Crystal  Symmetry  Case  Functional  Remark  Result  experiment
Ga7N3As3P  R3m, No. 160  -  DFT (PBE)  -  density of states within about 0.4 eV of the Fermi level 0.112 states/eV per atom  -
paraelectric LiNbO3  -  biaxial ε∥ = +1.5%, (0001) plane  DFT (PBE)  -  calculated smallest direct gap 2.562 eV  unstrained LiNbO3 (R3c): smallest direct gap 4.12 eV (optical absorption)
Hf2NbTi5Si8  Pmm2, No. 25  biaxial ε∥ = -1.2%, (010) plane  r2SCAN meta-GGA  -  longest distance from Nb to its first shell of neighbours 2.871 Å; strain normal to the (010) plane 1.241 %  -
Li2HOCl  Pnma, No. 62  -  LAK  -  calculated band gap 5.57 eV  -
SrMn2As2  P-3m1, No. 164  -  DFT (PBEsol)  not the ground state  volume 19.6 Å³ per atom  -
MnFePd3Ni3  Pmm2, No. 25  -  PET-OMat-S (machine-learned potential)  -  volume 13.1 Å³ per atom  -
bcc W  -  -  r2SCAN meta-GGA  -  bulk modulus 321 GPa  bulk modulus 324 GPa
InS  -  free-standing 2D crystal, at the lattice parameters of InSe  DFT (PBE)  -  ionization potential 6.26 eV  -